DFT-r2SCAN gives the monoclinic Gd2MoO6(100) surface (O-terminated, with O and Gd beneath, from the bulk band edges) a conduction band minimum below the vacuum level of 3.66 eV.
As measured, CuTe2Cl (P21/c) has a volume of 27.39 Å³/atom (diffraction). r²SCAN+rVV10 gives CuTe2Cl [P2_1/c, #14] a mean atomic volume of 27.2 A^3/atom.
DFT-r2SCAN gives the monoclinic aluminum orthoniobate(010) surface [C2/m, #12] (AlNbO4-terminated, with AlNbO4 beneath) an energy of occupied surface states above the valence band maximum of 0.36 eV and a direction-averaged surface stress (tensile positive) of 0.4 N/m.
r²SCAN with HSE06 band edges gives Eu on Al's site in wurtzite AlAs [P63mc] (in the growth that favours it most) a ΔH_f (E_F = E_VBM + E_g/2) of 1.97 eV.
DD-RSH-CAM predicts that a Si_B center in Pb2B2O5 [P1, #1] (Wyckoff position 1a (0.2, 0.35, 0.01)) (remark: further charges may be stable) has an E(+/0) - E_VBM of 4.32 eV and an E_CBM - E(+/0) of 0.39 eV.
DFT-HSE06 predicts that the Ca2ScTaO6(010) surface [P2_1/m, #11] (Ca2O2-terminated, with 2 O beneath, from the bulk band edges) has an ionization potential of 5.27 eV.
r²SCAN with HSE06 band edges predicts that an Al_Pb center in Rb2Li14Pb3O14 [Immm, #71] (Wyckoff position 2c at (0.5, 0.5, 0)) has a ZPL position for electron capture by a center of charge 0 of 1.84 eV, a Franck–Condon shift for electron capture at charge 0 of 1.22 eV, a mean energy of the phonons coupled to electron capture by a center of charge 0 of 62 meV, a Huang–Rhys factor S (lower bound, electron capture, q = 0) of 19.8 and a classical CC-diagram barrier to nonradiative electron trapping by a defect of charge 0 of 0.08 eV.
r²SCAN+rVV10 with HSE06 band edges predicts that a H_i center in orthorhombic germanium(II) selenide (under the most favorable growth conditions for the defect) has a defect formation energy at the valence band maximum (q = +1) of 0.70 eV and a defect formation energy at the valence band maximum (q = -1) of 2.44 eV.
DFT-r2SCAN gives rock-salt HfC [Fm-3m] a NN Hf–C separation of 2.32 Å.
DFT-HSE06 gives N_O–Sn_Ga in β-gallium sesquioxide (remark: shallow levels aren't counted) an upper limit of the stable charge-state range of 2 e and a minimum stable charge of 0 e.
DFT-r2SCAN gives a (110)-oriented surface of SrB4O7 (strontium tetraborate) [Pmn2_1, #31] (SrO-terminated, with O beneath) a Δz of surface Sr (positive away from the slab center) of -0.18 Å and a Δz of surface O (positive away from the slab center) of 0.03 Å.
DFT-r2SCAN gives the Zr6In2N(100) surface [Fm-3m, #225] (Zr4N-terminated, with Zr2In2 beneath) a work function of 3.96 eV.